Th2Ta3Si4 (P21/c) | r2SCAN meta-GGA | volume: 18.9 Å³ per atom
SrAu₈Zn₄ (#139) | r2SCAN meta-GGA | volume: 17.8 Å³ per atom
SnMoO₄ (#109) | r2SCAN meta-GGA | volume: 11.8 Å³ per atom
LiOH (#129) | HSE06+D3 | volume: 8.2 Å³ per atom [measured: volume 9.08 Å³/atom (diffraction)]
Zr₆CI₁₂ (#148) | r2SCAN meta-GGA | volume: 34.5 Å³ per atom
alpha-YAl₃ | r2SCAN meta-GGA | volume: 19.6 Å³ per atom
SrAg₂GeS₄ (#23) | HSE06 hybrid DFT | volume: 22.9 Å³ per atom
Zr₃V₃N (#227) | r2SCAN meta-GGA | volume: 16.1 Å³ per atom
MgGaH₅ (#62) | r2SCAN+rVV10 | volume: 11.6 Å³ per atom
MgZn₂P₂ (#164) | r2SCAN+rVV10 | volume: 17.1 Å³ per atom
SrCeSi₄ (#119) | r2SCAN meta-GGA | volume: 21.8 Å³ per atom
defect chalcopyrite HgAl₂S₄ | r2SCAN+rVV10 | volume: 22.3 Å³ per atom [measured: volume 22.07 Å³/atom (diffraction)]
BaTi(PO4)2 (C2/c) | r2SCAN meta-GGA | volume: 13.9 Å³ per atom
Hf5Sn3 (P63/mcm) | r2SCAN meta-GGA | volume: 21.8 Å³ per atom [measured: volume 21.79 Å³/atom (diffraction)]
BaMg₅Bi₄ (#164) | r2SCAN meta-GGA | volume: 31.1 Å³ per atom
AgCd₂BS₄ (#31) | r2SCAN meta-GGA | volume: 20.6 Å³ per atom
CaLa₂In₃ (#164) | r2SCAN+rVV10 | volume: 29.7 Å³ per atom
MnCo3Si4 (R3) | r2SCAN meta-GGA | volume: 10.8 Å³ per atom
chalcopyrite MgGeP₂ | HSE06 hybrid DFT | volume: 22.0 Å³ per atom
Er4Ni3Si (Pmm2) | r2SCAN meta-GGA | volume: 19.8 Å³ per atom
Na₃P (#194) | HSE06+D3 | volume: 21.1 Å³ per atom [measured: volume 23.32 Å³/atom (165 K, diffraction)]
Y5AuTe4 (I4/m) | r2SCAN+rVV10 | volume: 28.6 Å³ per atom
rosiaite-type MnSb₂O₆ | r2SCAN meta-GGA | volume: 12.2 Å³ per atom [measured: volume 12.16 Å³/atom (298 K, diffraction)]
SrZnSbF (#129) | r2SCAN+rVV10 | volume: 21.4 Å³ per atom
Ba₆P₃O (#36) | r2SCAN+rVV10 | volume: 36.1 Å³ per atom
BiInTe (#62) | HSE06 hybrid DFT | volume: 36.0 Å³ per atom
CaCrO₃ (#62) | r2SCAN+U | volume: 10.5 Å³ per atom
MnCo₂In₂ (#71) | r2SCAN meta-GGA | volume: 15.9 Å³ per atom
Sc₆As₃Se₂ (#12) | r2SCAN meta-GGA | volume: 21.6 Å³ per atom
Cs₂LiNbTe₄ (#70) | r2SCAN+rVV10 | volume: 40.6 Å³ per atom
HfTiSi₄ (#38) | r2SCAN meta-GGA | volume: 15.2 Å³ per atom
rutile VO₂ | r2SCAN meta-GGA | volume: 9.7 Å³ per atom [measured: volume 9.77 Å³/atom (diffraction)]